Calculated properties

Compound; Space group; System; Method; Result; observed
Zr2RuC; P63/mmc; -; RPBE; density of states within about 0.2 eV of the Fermi level 0.678 states/eV per atom; -
B2 cobalt aluminide; -; pressurized to 15 GPa; WC; "density of states within about 0.2 eV of the Fermi level 0.362 states/eV per atom; mean Fermi velocity 3.508 10⁵ m/s; Drude plasma energy (mean over directions) 4.204 eV; resistivity times mean free path, ρλ (mean over directions) 16.51 10⁻¹⁶ Ω m²"; -
TaZrC2; P4/mmm; -; WC; "density of states within about 0.2 eV of the Fermi level 0.286 states/eV per atom; mean Fermi velocity 7.487 10⁵ m/s"; -
rocksalt scandium monoselenide; Fm-3m; under uniaxial strain of -0.75% in the [110] direction; GGA-PBEsol; "density of states within about 0.2 eV of the Fermi level 0.587 states/eV per atom; mean Fermi velocity 6.693 10⁵ m/s; Drude plasma energy (mean over directions) 6.111 eV; resistivity times mean free path, ρλ (mean over directions) 9.373 10⁻¹⁶ Ω m²; energy relative to the unstrained cell 0.300 meV/atom; uniaxial stress, positive in tension -0.640 GPa"; -
TiTaRu2; P4/mmm; -; r2SCAN meta-GGA; "density of states within about 0.2 eV of the Fermi level 0.724 states/eV per atom; mean Fermi velocity 3.127 10⁵ m/s"; -
TaMoN2; P63/mmc; -; RPBE; density of states within about 0.2 eV of the Fermi level 0.282 states/eV per atom; -
AlB2-type YB2; P6/mmm; -; GGA-PBE; "density of states within about 0.2 eV of the Fermi level 0.322 states/eV per atom; mean Fermi velocity 6.071 10⁵ m/s"; -
TaNbP2; P-6m2; -; GGA-PBEsol; "density of states within about 0.2 eV of the Fermi level 0.176 states/eV per atom; mean Fermi velocity 3.515 10⁵ m/s; shear modulus (Hill average) 128.4 GPa; Young's modulus (Hill average) 319.3 GPa; elastic constant C11 296.1 GPa; elastic constant C12 121.2 GPa"; -
ZrTa2C3; Immm; -; GGA-PBEsol; "density of states within about 0.2 eV of the Fermi level 0.288 states/eV per atom; shear modulus (Hill average) 217.6 GPa; Young's modulus (Hill average) 528.2 GPa; Poisson's ratio (Hill average) 0.214; longitudinal speed of sound in a polycrystal 7.117 km/s; transverse speed of sound in a polycrystal 4.294 km/s"; -
AlB2-type magnesium diboride; -; -; LDA (VWN); "density of states within about 0.2 eV of the Fermi level 0.234 states/eV per atom; mean Fermi velocity 8.397 10⁵ m/s"; -
α-titanium; P6_3/mmc; -3.6% equibiaxial strain in (0001); WC; "density of states within about 0.2 eV of the Fermi level 1.071 states/eV per atom; Drude plasma energy (mean over directions) 3.693 eV; Drude plasma energy (in the basal plane) 3.496 eV; Drude plasma energy (along c) 4.060 eV; resistivity times mean free path, ρλ (mean over directions) 12.16 10⁻¹⁶ Ω m²; resistivity times mean free path, ρλ (in the basal plane) 14.19 10⁻¹⁶ Ω m²"; unstrained Ti (P63/mmc): plasma energy = 2.52 eV (Drude fit by eye to infrared optical constants)
B2 SiRu; -; -; PBEsol+SOC; density of states within about 0.2 eV of the Fermi level 0.130 states/eV per atom; -
Cu3OI; Pm-3m; -; PBEsol+D3(BJ); density of states within about 0.2 eV of the Fermi level 0.287 states/eV per atom; -
NaTiSe2; R-3m; on the lattice of NaTiS2; GGA-PBEsol; "density of states within about 0.2 eV of the Fermi level 0.537 states/eV per atom; mean Fermi velocity 3.563 10⁵ m/s"; -
CoAuAl2; Fm-3m; lattice fixed to that of CoCuAl2; GGA-PBE; "density of states within about 0.2 eV of the Fermi level 0.551 states/eV per atom; mean Fermi velocity 5.443 10⁵ m/s; largest spin moment on one atom 0.000 μB"; -
fcc silver; -; -1.5% equibiaxial strain in (001); GGA-PBEsol; "density of states within about 0.2 eV of the Fermi level 0.262 states/eV per atom; mean Fermi velocity 14.15 10⁵ m/s; Drude plasma energy (mean over directions) 9.231 eV; Drude plasma energy (in the basal plane) 9.228 eV; Drude plasma energy (along c) 9.237 eV; resistivity times mean free path, ρλ (mean over directions) 8.341 10⁻¹⁶ Ω m²"; unstrained Ag (Fm-3m): plasma energy = 9.2 eV (Drude plasma energy), plasma energy = 8.88 eV (Drude fit to reflectance), plasma energy = 8.81 eV